First-principles data

Crystal, Symmetry, Case, Theory, Remark, Result, observed
BaRhZn2, R3m, -, PBEsol, -, elastic Debye temperature 200.8 K, -
BaCaPCl, R3m, -, PET-OMat-S+D3(BJ) (machine-learned potential), -, lowest optical phonon at the zone centre (negative if imaginary) 90.60 cm⁻¹; mean lattice thermal conductivity at 300 K 1.626 W/(m K); lattice thermal conductivity across the c axis at 300 K 1.902 W/(m K); lattice thermal conductivity along the c axis at 300 K 1.075 W/(m K); mean lattice thermal conductivity at 300 K with a single isotope of each element 1.636 W/(m K), -
LiBTiO4, I-4, -, PBEsol, -, lowest optical phonon at the zone centre (negative if imaginary) 197.8 cm⁻¹; mean electronic relative permittivity 3.593; mean lattice thermal conductivity at 300 K 5.537 W/(m K); lattice thermal conductivity across the c axis at 300 K 5.727 W/(m K); lattice thermal conductivity along the c axis at 300 K 5.156 W/(m K); mean lattice thermal conductivity at 300 K with a single isotope of each element 5.588 W/(m K), -
Ag2GaBSSe3, P1, -, r2SCAN, -, hole mass (harmonic mean over directions) 0.758 m_e; highest zone-centre vibration of the computed cell 595.8 cm⁻¹; energy of mixing from Ag2B2SSe3 and Ag2Ga2SSe3 in the C2 structure 0.117 meV/atom, -
YPdHgGe2, I-4m2, on the lattice of YPdZnGe2, r2SCAN, -, lowest optical phonon at the zone centre (negative if imaginary) 63.21 cm⁻¹, -
SrNiAuAg, R3m, -, MACE-MPA-0 (machine-learned potential), without LO-TO splitting, highest zone-center phonon frequency 178 cm⁻¹, -
Sr2AgCuAs2, P-6m2, -, HSE06, -, formation energy -0.90 eV per atom, -
CsBe4P3, P4/mmm, -, GAM, -, lowest optical phonon at the zone centre (negative if imaginary) 90.94 cm⁻¹, -
Pb3Bi2Te6, R-3m, -, r2SCAN+rVV10, -, hole mass (harmonic mean over directions) 0.153 m_e, -
In2GaAs2Sb, P3m1, "uniaxial strain ∥ [0001]: +1.6%, transverse dimensions constant", r2SCAN, -, mean distance to the nearest neighbour 2.608 Å; shortest distance from Ga to its first shell of neighbours 2.482 Å; longest distance from Ga to its first shell of neighbours 2.602 Å, -
SnHfO3, R3m, -, PBEsol, -, formation energy -2.56 eV per atom, -
ordered AlP0.75As0.25, Amm2, with the lattice vectors of Ga4P3As, LDA, -, calculated band gap 1.23 eV, -
Cd3Zn4Se7, R3m, -2% (0001) biaxial strain, r2SCAN, -, volume 24.6 Å³ per atom, -
Cd4SeTe3, Pm, -1.5% biaxial strain in the (001) plane, PBEsol, without LO-TO splitting, highest zone-center phonon frequency 180 cm⁻¹, -
ZrHfTiO, Immm, -, HSE06, -, density of states within about 0.4 eV of the Fermi level 0.386 states/eV per atom; highest zone-centre vibration of the computed cell 542.9 cm⁻¹, -
GeSn3O8, Pmmm, -, r2SCAN+D3(BJ), -, formation energy -1.86 eV per atom, -
cubic inverse perovskite Ca3GeO, -, at 4 gigapascals, HSE06, -, volume 19.9 Å³ per atom, Ca3GeO (Pm-3m) at ambient pressure: volume = 21.14 Å³/atom (diffraction)
ordered In0.4Al0.6N, R-3m, -, r2SCAN, -, calculated band gap 2.93 eV, -
NbPt2, I4/mmm, -, LDA, -, calculated band gap 0.00 eV, -
LiZrAsO5, C2/c, -, HSE06, -, calculated band gap 5.71 eV, -
Rb3InH6, Fm-3m, on the lattice of Rb3RhH6, r2SCAN, -, lowest optical phonon at the zone centre (negative if imaginary) -298.3 cm⁻¹; mean electronic relative permittivity 3.352; long-wavelength refractive index (mean over directions) 1.831; birefringence (extraordinary less ordinary index) 0.000, -
Ti3TaAl2C2, P3m1, -, HSE06, -, density of states within about 0.2 eV of the Fermi level 0.231 states/eV per atom, -
r-BN, R3m, -1.5% biaxial strain in the (0001) plane, HSE06, -, calculated band gap 5.48 eV, "unstrained BN (3-layer polytype, R3m): optical gap = 5.95 eV (8 K, micro-photoluminescence)"
CsI2, C2/m, +4.5% shear strain between [010] and [100], PBEsol, -, calculated band gap 1.68 eV, -
RbCrS2, R3m, -1% biaxial strain in the (10-10) plane, PBEsol0, without LO-TO splitting, highest zone-center phonon frequency 359 cm⁻¹, -
ordered In0.5Al0.5P, P3m1, at 2 gigapascals, DD-r2SCANH, -, calculated smallest direct gap 2.714 eV, "In0.5Al0.5P (alloy, F-43m): smallest direct gap = 2.69 eV (film, 5 K)"
Cs2KCuF6, Fm-3m, -1.6% biaxial strain in the (111) plane, AK13, -, net magnetic moment 0.20 μB per atom, -
Zn3GeAl, P63mc, -, r2SCAN, -, density 6.245 g/cm³; mean distance to the nearest neighbour 2.713 Å; lattice constant a 2.888 Å; lattice constant c 21.77 Å; mean distance from the Ge site to its 12 nearest neighbours 2.845 Å, -
tetrapalladium sulfide, P-421c, "ε_[110] = +2%, uniaxial", r2SCAN, -, lattice constant a 5.185 Å; lattice constant c 5.570 Å; density 10.15 g/cm³; mean distance to the nearest neighbour 2.356 Å; shortest distance from Pd to its first shell of neighbours 2.340 Å; longest distance from Pd to its first shell of neighbours 2.490 Å, "unstrained Pd4S (P-421c): density = 10.27 g/cm³ (single crystal, 298 K); unstrained Pd4S (tetragonal, Pd4Se type, P-421c): a = 5.115, c = 5.59 Å"
La3Fe2RuCo6, C2/m, -, PBEsol+DMFT, -, largest lasting moment of a d shell in the paramagnet 2.013 μB; largest instantaneous moment of a d shell 2.466 μB, -
ordered Ti0.75Hf0.25Zn, P4/mmm, -, PBEsol, -, bulk modulus 127 GPa, -
scheelite-type barium molybdate, I41/a, "ε_[100] = +2.4%, uniaxial", PBEsol, -, lowest optical phonon at the zone centre (negative if imaginary) 75.92 cm⁻¹; mean electronic relative permittivity 3.659; long-wavelength refractive index (mean over directions) 1.913, -